Calculated properties

Crystal & Space group & Case & Method & Remark & Result & measured \\
\hline
monoclinic zirconium niobium germanide Zr₂Nb₂Ge₃ & C2/m, monoclinic & - & SevenNet-0 (machine-learned potential) & - & volume 18.5 Å³ per atom & - \\
hexagonal lanthanum copper antimonide LaCuSb & P6₃/mmc, hexagonal & - & r2SCAN & - & density of states within about 0.4 eV of the Fermi level 0.168 states/eV per atom & - \\
triclinic C₁₀H₆O₂ & P1̄, triclinic & under 0.5 GPa & HSE06+D3 & - & calculated band gap 3.77 eV & - \\
monoclinic lanthanum silver selenide La₄AgSe₇ & C2/m, monoclinic & - & TM & - & calculated band gap 0.00 eV & - \\
Y2P & P4/nmm & - & PET-MAD-S 1.6 (machine-learned potential) & - & volume 23.7 Å³ per atom & - \\
trigonal ordered Cs₀.₅K₀.₅GeBi & P3m1, trigonal & - & PET-OMat-S (machine-learned potential) & - & formation energy -0.15 eV per atom & - \\
cubic UCo₄Sn intermetallic & F4̄3m, cubic & - & TASK & - & density of states within about 0.2 eV of the Fermi level 1.050 states/eV per atom & - \\
trigonal titanium vanadium molybdenum nitride TiVMoN₃ & P3m1, trigonal & - & SCAN & - & density of states within about 0.2 eV of the Fermi level 0.486 states/eV per atom & - \\
tetragonal HfFePd₆ intermetallic & P4/mmm, tetragonal & - & r2SCAN & not the ground state & spin polarisation near the Fermi level -25.11 %; largest spin moment on one atom 3.660 μB & - \\
hexagonal K₂NaBi intermetallic & P6₃/mmc, hexagonal & - & HSE06 & - & calculated smallest direct gap 0.380 eV; shear modulus (Hill average) 9.24 GPa; Young's modulus (Hill average) 22.63 GPa; elastic constant C11 29.41 GPa; elastic constant C12 8.53 GPa; elastic constant C13 5.72 GPa & - \\
α-cristobalite silica & P4₁2₁2, tetragonal & - & evGW0@r2SCAN & - & calculated smallest direct gap 9.241 eV & SiO2 (P42/mnm): optical gap 8.75 eV (single crystal, 290 K, optical absorption threshold) \\
monoclinic platinum vanadium sulfide PtV₂S₆ & C2/m, monoclinic & under 1.5 GPa & HSE06+D3(BJ) & - & density of states within about 0.2 eV of the Fermi level 0.125 states/eV per atom & - \\
tetragonal BaAlInPo₄ & P422, tetragonal & - & LDA & - & hole mass (harmonic mean over directions) 0.191 m_e & - \\
MgHf3N4 & Pm-3m & - & BLYP & - & bulk modulus 233 GPa & - \\
BaCuSO & Pmmm & -0.75% uniaxial strain along [001] & r2SCAN & - & volume 20.1 Å³ per atom & - \\
monoclinic AgH₄C₂N₃O₂ & P2₁/c, monoclinic & - & evGW0@r2SCAN & - & calculated band gap 4.90 eV & - \\
tetragonal zirconium sulfide Zr₅S₄ & I4/m, tetragonal & under 5 GPa & PBEsol & - & density of states within about 0.2 eV of the Fermi level 0.710 states/eV per atom & - \\
Li2O & Pnma & at 16 GPa & HSE06 & - & volume 6.6 Å³ per atom & Li2O (Fm-3m) at ambient pressure: volume 8.22 Å³/atom (diffraction) \\
ZrW2TaC4 & C2/m & - & SOGGA & - & density of states within about 0.2 eV of the Fermi level 0.273 states/eV per atom & - \\
monoclinic niobium tungsten molybdenum selenide NbWMoSe₆ & Cm, monoclinic & - & r2SCAN+D3(BJ) & - & calculated band gap 0.00 eV & - \\
orthorhombic SZO & Pnma, orthorhombic & uniaxial strain ε = -1.2% along [100] & HSE06 & - & lattice constant a 5.756 Å; lattice constant b 8.211 Å; lattice constant c 5.802 Å; density 5.494 g/cm³; mean distance to the nearest neighbour 2.177 Å; shortest distance from O to its first shell of neighbours 2.088 Å & SrZrO3 (perovskite, Pnma): a = 4.101 Å (on the paper's own axes); unstrained SrZrO3 (Pnma): density 5.48 g/cm³ \\
PbSbSe2I & C2/m & at 4.5 GPa & PBEsol & - & volume 28.3 Å³ per atom & - \\
rhombohedral Pt₃Ag₅ intermetallic & R3̄m, rhombohedral & - & LDA & - & volume 15.4 Å³ per atom & - \\
trigonal BaCrPO₆ & P312, trigonal & - & SCAN & - & electron effective mass 2.34 electron masses & - \\
rhombohedral GeBi₂Se₂Te₂ & R3̄m, rhombohedral & - & LDA & - & lowest optical phonon at the zone centre (negative if imaginary) 30.24 cm⁻¹ & - \\
hexagonal titanium aluminum oxide Ti₂AlO & P6₃/mmc, hexagonal & - & r2SCAN+rVV10 & - & formation energy -1.65 eV per atom & - \\
Ni8GaGe2 & Immm & - & r2SCAN & - & elastic Debye temperature 421.0 K & - \\
orthorhombic Fr₃KBrCl₃ & Amm2, orthorhombic & - & PBEsol & - & volume 41.7 Å³ per atom & - \\
rhombohedral indium sodium sulfide InNaS & R3̄m, rhombohedral & - & HSE06 & - & calculated band gap 0.00 eV & - \\
hexagonal scandium polonide & P6₃/mmc, hexagonal & - & HSE06 & - & lowest optical phonon at the zone centre (negative if imaginary) 72.81 cm⁻¹ & - \\
V4Mo3 & I4/mmm & - & PET-OMAD-S (machine-learned potential) & - & shear modulus (Hill average) 45.90 GPa; Young's modulus (Hill average) 128.1 GPa; elastic constant C11 324.2 GPa; elastic constant C12 144.5 GPa; elastic constant C13 145.3 GPa; elastic constant C33 322.5 GPa & - \\
Ba2Pd6GaAs & R-3m & -1.5% uniaxial strain along [0001] & LDA & doubtful: the average over energy may be far from the value at the Fermi level itself, and can even change the other way & density of states within about 0.2 eV of the Fermi level 0.317 states/eV per atom & - \\